First-principles data

NaBr$_2$Cl$_6$ in C2/c, no. 15; r2SCAN+rVV10; formation energy from the elements: -0.5 eV atom⁻¹
TiFe in Pm-3m; r2SCAN0; formation energy from the elements: -0.1 eV atom⁻¹ [experiment: formation enthalpy -45 kJ/mol (at 298 K, by solution calorimetry)]
antiperovskite Sm$_3$AlC; r2SCAN meta-GGA; formation energy from the elements: -0.4 eV atom⁻¹
BaTi4O9 in Pmmn; r2SCAN0; formation energy from the elements: -3.4 eV atom⁻¹